When FeAsSe (P2₁/c) is calculated with DFT-HSE06, the calculated bandgap is 1.73 eV. Measurements on it find a band gap of 0.6 eV (Arrhenius slope of resistivity). We ran PET-MAD-S 1.6 (machine-learned potential) on Ti₃Cu₂ (I4/mmm) and found that its incompressibility is 118 GPa. We ran MS-PBEl on WRh2Al (P4/mmm) and found that its cell volume per atom is 13.9 Å^3/atom. We ran SOGGA on manganese metal(110) (Pm-3n) (8.5 Å thick) (remark: doubtful) and found that its magnetic moment is 0.94 Bohr magnetons per atom.